| crystal | symmetry | case | functional | mean atomic volume [Å^3/atom] | experiment |
|---|---|---|---|---|---|
| Mg2CdZn5O8 | Cm | -1% biaxial strain in the (001) plane | LDA | 12 | - |
| NbWAl | P-6m2 | - | PBEsol | 16 | - |
| ordered Sn0.25Ge0.25Si0.5O2 | No. 47 | - | rSCAN | 9 | - |
| ordered InP0.2As0.6Sb0.2 | No. 8 | - | PET-MAD-S 1.6 (machine-learned potential) | 29 | - |
| ScGe2SbS5 | P3m1 | -2% biaxial strain in the (0001) plane | rev-vdW-DF2 | 21 | - |
| AgAl | No. 65 | - | PET-OMAD-S (machine-learned potential) | 16 | AgAl (R-3m): volume 17.18 Å³/atom (diffraction) |
| aluminium oxyiodide | No. 59 | - | PBE+D3(BJ) | 19 | - |
| Nb3Al5 | No. 47 | - | PBE | 16 | - |
| Zr5CN4 | No. 166 | - | PET-OMat-S (machine-learned potential) | 12 | - |
| IrCoAl2 | No. 123 | - | MACE-MPA-0 (machine-learned potential) | 13 | - |
| zinc-blende InP | F-43m | - | GFN1-xTB (tight binding) | 27 | volume 25.03 Å³/atom (diffraction) |
| BaMg2P2 | No. 164 | - | PBE | 25 | - |